Calculated properties

## Nb3CN2 (I4/mmm)
optB88-vdW results
density of states within about 0.2 eV of the Fermi level: 0.449 states/eV per atom

## rock salt potassium bromide (Fm-3m), pressurized to 1.5 GPa
DFT (PBEsol) results
Poisson's ratio (Hill average): 0.318
longitudinal speed of sound in a polycrystal: 3.395 km/s
transverse speed of sound in a polycrystal: 1.752 km/s
elastic Debye temperature: 183.0 K
lab value: KBr (Fm-3m) at ambient pressure: Poisson's ratio = 0.282 (isotropic average of measured elastic constants), transverse speed of sound = 1.695 km/s (isotropic speed), Debye temperature = 177 K (representative value); KBr (NaCl structure, Fm-3m) at ambient pressure: longitudinal speed of sound = 3.032 km/s (polycrystal, derived from elastic constants and density, VRH average)

## rhombohedral LiNO3 (lithium nitrate) (R-3c)
DFT (PBEsol) results
volume: 9 Å³/atom

## tetragonal Al2AsInP2 (I-4m2)
PET-OMat-S+D3(BJ) (machine-learned potential) results
lowest optical phonon at the zone centre (negative if imaginary): 75.43 cm⁻¹
mean lattice thermal conductivity at 300 K: 27.66 W/(m K)
lattice thermal conductivity across the c axis at 300 K: 31.68 W/(m K)
mean lattice thermal conductivity at 300 K with a single isotope of each element: 27.73 W/(m K)

## cubic Ag (silver) (Fm-3m), +1.5% (001) biaxial strain, out-of-plane dimension fixed
DFT (PBEsol) results
phonon-limited resistivity at 300 K: 2 μΩ cm
lab value: unstrained Ag (Fm-3m): resistivity = 1.59 μΩ cm (DC)

## TiTaW2 (P4mm)
DFT (PBE) results
density of states within about 0.2 eV of the Fermi level: 1.130 states/eV per atom
mean Fermi velocity: 4.390 10⁵ m/s

## B2 YZn
AM05 results
density of states within about 0.2 eV of the Fermi level: 1.129 states/eV per atom
mean Fermi velocity: 2.970 10⁵ m/s

## tetragonal RuO2 (ruthenium dioxide) (P4_2/mnm), +3% (001) biaxial strain, out-of-plane dimension fixed
DFT (r2SCAN) results
calculated band gap: 0.0 eV
lab value: unstrained RuO2 (P42/mnm): band gap = 0 eV (a metal, no gap)

## rhombohedral ordered AlSb0.5P0.5 (R-3m)
DFT (PBEsol) results
elastic constant C13: 59.05 GPa
elastic constant C33: 135.4 GPa
elastic constant C44: 40.33 GPa
Poisson's ratio (Hill average): 0.357
longitudinal speed of sound in a polycrystal: 5.169 km/s
transverse speed of sound in a polycrystal: 2.441 km/s

## brucite (H2MgO2), biaxially strained by +2% in the (0001) plane
PET-OMat-S+D3(BJ) (machine-learned potential) results
volume: 8 Å³/atom
lab value: unstrained H2MgO2 (P-3m1): volume = 8.15 Å³/atom (diffraction)

## NiAs-type palladium monotelluride
DFT (r2SCAN) results
remark: doubtful
Drude plasma energy (mean over directions): 5.625 eV
Drude plasma energy (in the basal plane): 5.094 eV

## tetragonal TiTaRu2 intermetallic (P4/mmm)
SevenNet-l3i5 (machine-learned potential) results
lowest optical phonon at the zone centre (negative if imaginary): -91.41 cm⁻¹